Computed values

Within DFT (PBEsol), MgZnSSe (space group R3m) (-1% biaxial strain in the (10-10) plane) is found to have a lattice parameter along the a axis of 4.015 angstrom, a unit cell dimension c of 19.35 angstrom, a mass density of 3.739 g/cm³, a mean NN distance of 2.375 angstrom, a minimum first-shell coordination distance d_min of S of 2.315 angstrom and a maximum first-shell bond length around sulfur of 2.430 angstrom.
Within r2SCAN meta-GGA, gamma-TiAl (space group P4/mmm) is found to have a lattice parameter along the a axis of 2.812 angstrom, a unit cell dimension c of 4.062 angstrom, a mass density of 3.870 g/cm³, a mean NN distance of 2.812 angstrom, a minimum first-shell coordination distance d_min of Al of 2.812 angstrom and a maximum first-shell bond length around aluminum of 2.842 angstrom. In experiments on TiAl (L1_0, P4/mmm), the density is 3.89 g/cm³. In experiments on TiAl (tetragonal P4/mmm), a = 2.826, c = 4.074 Å (phase in multiphase Dy-doped Ti-Al alloy, XRD Rietveld refinement).
Within r2SCAN meta-GGA, SrZrPI (space group R3m) is found to have a lattice parameter along the a axis of 4.102 angstrom, a unit cell dimension c of 22.75 angstrom, a mass density of 5.060 g/cm³ and a mean NN distance of 2.847 angstrom.
Ru₂CuAl₆ (space group C2/m) (uniaxial [100] strain of -1.2%) was studied in r2SCAN meta-GGA, where its lattice parameter along the a axis equals 8.839 angstrom, its unit cell dimension b equals 3.145 angstrom, its unit cell dimension c equals 9.481 angstrom, its mass density equals 5.752 g/cm³, its mean NN distance equals 2.577 angstrom and its minimum first-shell coordination distance d_min of Al equals 2.552 angstrom.
Within r2SCAN meta-GGA, SrMoW₅S₈ (space group P1) (external pressure of 15 GPa) is found to have a lattice parameter along the a axis of 6.300 angstrom, a unit cell dimension b of 6.303 angstrom, a unit cell dimension c of 6.308 angstrom, a mass density of 9.034 g/cm³, a mean NN distance of 2.402 angstrom and a minimum first-shell coordination distance d_min of Sr of 2.730 angstrom.
AgInTe₂ (space group P3m1) (ε_biax = +1.6% in the (0001) plane) was studied in DFT (PBEsol), where its lattice parameter along the a axis equals 4.631 angstrom, its unit cell dimension c equals 7.291 angstrom, its mass density equals 5.859 g/cm³, its mean NN distance equals 2.759 angstrom, its minimum first-shell coordination distance d_min of Te equals 2.721 angstrom and its maximum first-shell bond length around tellurium equals 2.930 angstrom. In experiments on unstrained AgInTe2 (chalcopyrite, I-42d), the density is 6.12 g/cm³ (X-ray).
InAl5As3P3 (space group P3m1) (-1.5% uniaxial strain along [11-20]) was studied in HSE06 hybrid DFT, where its lattice parameter along the a axis equals 3.985 angstrom, its unit cell dimension c equals 19.64 angstrom, its mass density equals 3.523 g/cm³, its mean NN distance equals 2.406 angstrom, its minimum first-shell coordination distance d_min of In equals 2.537 angstrom and its maximum first-shell bond length around indium equals 2.620 angstrom.
Zr₆PdSe₂ (space group P6̄2m) (external pressure of 15 GPa) was studied in r2SCAN meta-GGA, where its lattice parameter along the a axis equals 7.293 angstrom, its unit cell dimension c equals 3.570 angstrom, its mass density equals 8.196 g/cm³, its mean NN distance equals 2.706 angstrom, its minimum first-shell coordination distance d_min of Pd equals 2.598 angstrom and its maximum first-shell bond length around palladium equals 2.598 angstrom.
RhSn (space group P213) was studied in r2SCAN meta-GGA, where its lattice parameter along the a axis equals 5.160 angstrom, its mass density equals 10.71 g/cm³, its mean NN distance equals 2.699 angstrom and its minimum nearest-neighbour distance for Rh equals 2.699 angstrom. Experimentally, RhSn (P213) has a = 5.133 Å (FeSi type (B20)).
Ta₇Co₆ (space group R3̄m) (ε_biax = +0.5% in the (0001) plane) was studied in r2SCAN meta-GGA, where its lattice parameter along the a axis equals 4.960 angstrom, its unit cell dimension c equals 25.94 angstrom, its mass density equals 14.61 g/cm³, its mean NN distance equals 2.543 angstrom, its minimum first-shell coordination distance d_min of Co equals 2.422 angstrom and its maximum first-shell bond length around cobalt equals 3.020 angstrom.
NiCr₂S₄ (space group C2/m) was studied in DFT (PBEsol), where its lattice parameter along the a axis equals 11.85 angstrom, its unit cell dimension b equals 3.330 angstrom, its unit cell dimension c equals 5.754 angstrom, its mass density equals 4.766 g/cm³, its mean NN distance equals 2.305 angstrom and its β angle of the conventional unit cell equals 116.7 °. Experimentally, NiCr2S4 (C2/m) has b = 3.407 Å (286 K, powder neutron diffraction, on the paper's own axes).
Within r2SCAN meta-GGA, Ga₂Al₄P₃As₃ (space group Pm) is found to have a lattice parameter along the a axis of 6.817 angstrom, a unit cell dimension b of 3.938 angstrom, a unit cell dimension c of 9.648 angstrom, a mass density of 3.623 g/cm³, a mean NN distance of 2.388 angstrom and a β angle of the conventional unit cell of 90.04 °.
TaSn3S2Se6 (space group P3m1) was studied in r2SCAN+rVV10, where its lattice parameter along the a axis equals 3.712 angstrom, its unit cell dimension c equals 24.71 angstrom, its mass density equals 6.055 g/cm³ and its mean NN distance equals 2.640 angstrom.
LiMgFeO₃ (space group Imm2) (uniaxial [001] strain of +0.75%) was studied in r2SCAN meta-GGA, where its lattice parameter along the a axis equals 2.953 angstrom, its unit cell dimension b equals 4.068 angstrom, its unit cell dimension c equals 8.988 angstrom, its mass density equals 4.154 g/cm³, its mean NN distance equals 2.033 angstrom and its minimum first-shell coordination distance d_min of O equals 2.026 angstrom.
Within r2SCAN meta-GGA, CrN (space group P6₃/mmc) is found to have a lattice parameter along the a axis of 2.687 angstrom, a unit cell dimension c of 10.27 angstrom, a mass density of 6.827 g/cm³, a mean NN distance of 2.009 angstrom and a minimum nearest-neighbour distance for Cr of 2.005 angstrom. When CrN (cubic, Fm-3m) is measured, the density is 6.141 g/cm³ (X-ray density).
MgLaIrGe2 (space group I-4m2) (+3.6% uniaxial strain along [001]) was studied in r2SCAN meta-GGA, where its lattice parameter along the a axis equals 4.159 angstrom, its unit cell dimension c equals 11.54 angstrom, its mass density equals 8.329 g/cm³, its mean NN distance equals 2.722 angstrom, its minimum first-shell coordination distance d_min of Ge equals 2.595 angstrom and its maximum first-shell bond length around germanium equals 2.665 angstrom.
Ge3SiC (space group Ima2) was studied in r2SCAN meta-GGA, where its lattice parameter along the a axis equals 3.743 angstrom, its unit cell dimension b equals 5.092 angstrom, its unit cell dimension c equals 18.80 angstrom, its mass density equals 4.784 g/cm³ and its mean NN distance equals 2.119 angstrom.
Within DFT (PBEsol), Ag₄Cd₂Si₂SeSTe₆ (space group P1) is found to have a lattice parameter along the a axis of 7.451 angstrom, a unit cell dimension b of 7.451 angstrom, a unit cell dimension c of 8.649 angstrom, a mass density of 5.780 g/cm³ and a mean NN distance of 2.485 angstrom.
Within r2SCAN+D3(BJ), C₂H₈IN (space group C2/m) (external pressure of 4.5 GPa) is found to have a lattice parameter along the a axis of 9.519 angstrom, a unit cell dimension b of 9.196 angstrom, a unit cell dimension c of 5.116 angstrom, a mass density of 2.676 g/cm³, a mean NN distance of 1.181 angstrom and a minimum first-shell coordination distance d_min of H of 1.039 angstrom.
TiCl2 (space group Fmm2) was studied in HSE06+D3, where its lattice parameter along the a axis equals 3.221 angstrom, its unit cell dimension b equals 12.82 angstrom, its unit cell dimension c equals 5.568 angstrom, its mass density equals 3.431 g/cm³, its mean NN distance equals 2.434 angstrom and its minimum first-shell coordination distance d_min of Ti equals 2.434 angstrom. In the lab, TiCl2 (P-3m1) shows a density of 3.13 g/cm³ (298 K, printed as relative density).
Within HSE06+D3, Mg₂CdI₆ (space group C2/m) (external pressure of 2 GPa) is found to have a lattice parameter along the a axis of 17.78 angstrom, a unit cell dimension b of 4.105 angstrom, a unit cell dimension c of 8.167 angstrom, a mass density of 5.266 g/cm³, a mean NN distance of 2.887 angstrom and a minimum first-shell coordination distance d_min of Mg of 2.876 angstrom.
Within r2SCAN meta-GGA, Cr₂W₅ (space group C2/m) (ε_biax = -1.2% in the (010) plane) is found to have a lattice parameter along the a axis of 9.630 angstrom, a unit cell dimension b of 3.121 angstrom, a unit cell dimension c of 6.833 angstrom, a mass density of 16.73 g/cm³, a mean NN distance of 2.636 angstrom and a minimum first-shell coordination distance d_min of W of 2.623 angstrom.
CsGdO₂ (space group P6₃/mmc) (ε_biax = +4.5% in the (0001) plane) was studied in DFT (PBEsol), where its lattice parameter along the a axis equals 3.720 angstrom, its unit cell dimension c equals 13.21 angstrom, its mass density equals 6.760 g/cm³, its mean NN distance equals 2.575 angstrom, its minimum first-shell coordination distance d_min of Gd equals 2.403 angstrom and its maximum first-shell bond length around gadolinium equals 2.403 angstrom.
Ir₂SnPb₇ (space group Cm) (ε_biax = +1% in the (001) plane) was studied in r2SCAN meta-GGA, where its lattice parameter along the a axis equals 9.502 angstrom, its unit cell dimension b equals 9.453 angstrom, its unit cell dimension c equals 5.948 angstrom, its mass density equals 12.14 g/cm³, its mean NN distance equals 2.848 angstrom and its minimum first-shell coordination distance d_min of Sn equals 2.722 angstrom.